First-principles data

## delta′-NbN, (10-10) surface plane, 7.7 Å film
DFT (PBE) results
average nearest-neighbor distance ⟨dNN⟩: 2.158 angstrom
film thickness measured between the outermost atomic centers: 6.457 angstrom
smallest interatomic separation: 2.130 angstrom

## rocksalt ZnO (Fm-3m, #225), (1 1 0) surface plane, 9.0 Å film
PBEsol+D3(BJ) results
surface energy per unit area: 2.44 J/m2

## HfSnO4 (Cmmm), (010) surface, 10.4 Å film
r2SCAN+rVV10 results
surface energy per unit area: 1.69 J/m2

## Th2CeO6 (Immm, #71), (0 0 1) surface plane, 5.8 Å film
r2SCAN+D4 results
ionization energy: 4.26 eV

## TaNbN2 (Imm2, #44), (1 0 0) surface plane, 8.8 Å film
DFT (PBEsol) results
average nearest-neighbor distance ⟨dNN⟩: 2.140 angstrom
film thickness measured between the outermost atomic centers: 7.177 angstrom
smallest interatomic separation: 2.038 angstrom

## TaNbB2 (Amm2, #38)
SevenNet-l3i5 (machine-learned potential) results
lowest ω_opt(Γ) (< 0 if imaginary): 168.3 cm-1

## Ga4P3As (P-4m2, #115)
DFT (PBE) results
calculated width of the largest electronic gap close to EF: 1.438 eV
calculated highest occupied to lowest unoccupied eigenvalue gap: 1.438 eV
observed: GaP0.75As0.25 (alloy, F-43m): band gap 2.12 eV (300 K, indirect, single-crystal epitaxial film, optical measurement)

## GeSi7 (Pm, #6), neutral Si vacancy (site 5 of 7), 32-atom cell
AM05 results
remark: doubtful
net spin magnetization integrated over the cell: 0.408 μB
maximum atom-resolved spin moment: 0.032 μB

## rocksalt ScN (Fm-3m, #225), Ga replacing Sc, 1 in 16
DFT (PBE) results
substitution energy: 4.33 eV

## SnO2 (P3221, #154), (0001) surface plane, 6.3 Å film
MACE-MPA-0 (machine-learned potential) results
surface energy per unit area: 0.62 J/m2

## SiGe (Pmma), (100) surface, 4.0 Å film, hydrogen-capped
HSE06@PBE results
electron affinity χ: 2.59 eV

## Y2Ga3Al3N8 (Pm, #6)
PET-OMat-S (machine-learned potential) results
bulk modulus: 147 GPa

## cubic InN, S replacing N, 6.25% S
DFT (PBE) results
cell length a: 5.111 angstrom
mean distance between the dopant and its 4 nearest neighbours: 2.536 angstrom
volume change per atom: 3.579 %

## MoWS4 (P-6m2, #187), under -1% of biaxial strain in the (0001) plane
GFN1-xTB (tight binding) results
calculated width of the largest electronic gap close to EF: 1.309 eV
calculated highest occupied to lowest unoccupied eigenvalue gap: 1.309 eV
observed: unstrained MoWS4 (alloy, P63/mmc): band gap 1.4 eV (photoluminescence at ambient conditions)

## Au5CuSn6 (P-3m1), (10-10) surface, 11.2 Å film
SevenNet-l3i5 (machine-learned potential) results
surface energy per unit area: 0.36 J/m2

## HfPd2 (I4/mmm)
DFT (PBEsol) results
calculated Eg: 0.00 eV

## CdSnSiGeO7 (P1, #1)
MACE-MPA-0 (machine-learned potential) results
cell volume per atom: 12.9 Å³/atom

## Hg2SeTe (P3m1, #156), (11-20) surface plane, 6.7 Å film
DFT (PBEsol) results
ionization energy: 5.32 eV

## HfZrSe2Te2 (Cm, #8)
rev-vdW-DF2 results
calculated Eg: 0.00 eV

## WMoSe4 (Pmma), neutral Mo-on-Se antisite (next to 2 Mo and 1 W), 24-atom cell
DFT-LDA results
net spin magnetization integrated over the cell: 1.999 μB
maximum atom-resolved spin moment: 1.420 μB

## BP (P63/mmc, #194), two-dimensional crystal, 3 layers
r2SCAN meta-GGA results
electron affinity χ: 5.00 eV

## Ge7C (C2/m, #12), neutral interstitial C, 32-atom cell, C-rich
DFT (PBEsol) results
defect formation energy: 2.78 eV

## CoAl6 (C2/m), (100) surface, 12.9 Å film
EAM (force field) results
surface energy per unit area: 1.26 J/m2

## MgNiCr2O8 (C2/m, #12)
MACE-MPA-0 (machine-learned potential) results
Hill-averaged shear modulus GH: 38.93 GPa
aggregate Young's modulus Y (VRH): 96.98 GPa
highest Γ-point phonon frequency of the simulation cell: 947.1 cm-1
E_mix (ref. MgCrO4 and NiCrO4, both Cmcm): 0.508 meV per atom
Poisson's ratio (Hill): 0.246
polycrystalline longitudinal sound velocity: 5.764 km s⁻¹